We ran SG4 on a neutral tin self-interstitial (Sn<sub>i</sub>) in tetragonal Ba<sub>2</sub>AgZn<sub>3</sub>Sn<sub>4</sub> (P-4m2) (relative to the pure elements, supercell of 30 atoms) (remark: doubtful: it includes the strain energy of another functional's geometry) and found that its energy of formation is 1.41 eV.
When CaFePN (P4/nmm) is calculated with r2SCAN, the unit-cell edge length a is 3.648 Å and the unit-cell edge length c is 8.005 Å.
In the lab, undoped SrTiO3 (perovskite, I4/mcm) shows a band gap of 3.26 eV (single crystal, 3 K, optical absorption). We ran PBEsol+U on neutral hydrogen at an interstitial site (H<sub>i</sub>) in tetragonal STO (I4/mcm) (40-site supercell) and found that its calculated max. energy gap near E<sub>F</sub> is 2.416 eV and its calculated energy separation between the highest filled and lowest empty states is 0.000 eV.
We ran vdW-DF3-opt1 on rock-salt tantalum monocarbide and found that its DOS within ~0.4 eV of E<sub>F</sub> is 0.319 states/eV per atom.